Simulation summary

| Formula | Space group | Case | Theory | Result | experiment |
|---|---|---|---|---|---|
| BaZrO3 | I4/mcm | C substituting for O (6-fold site), 4.17% C | CAM-B3LYP | calculated widest DOS gap near the Fermi level EF 5.358 eV; calculated HOMO-LUMO gap 5.358 eV; net μ_spin per cell 2 μ_B; largest single-site spin moment (m_max) 0.745 μ_B | undoped BaZrO3 (Pm-3m): band gap = 5.1 eV (powder, UV-vis diffuse reflectance) |
| LiMnF₄ | #14 | (010) face, t_film = 11.6 Å | hybrid DFT (HSE06) | largest single-site spin moment (m_max) 3.455 μ_B | - |
| Ti₄AuGaC₂ | #187 | (112̄0) face, t_film = 7.6 Å | DFT (r2SCAN) | electronic DOS in a window of about ±0.2 eV centered on the Fermi energy 0.636 states/eV per atom | - |
| D019 Fe3Ge | P63/mmc | - | MS0 | electronic DOS in a window of about ±0.4 eV centered on the Fermi energy 0.579 states/eV per atom; DOS spin polarization near EF -8.42 %; largest single-site spin moment (m_max) 2.374 μ_B | ordered moment = 2 μB (hexagonal kagome, Mn3Sn type, for Fe) |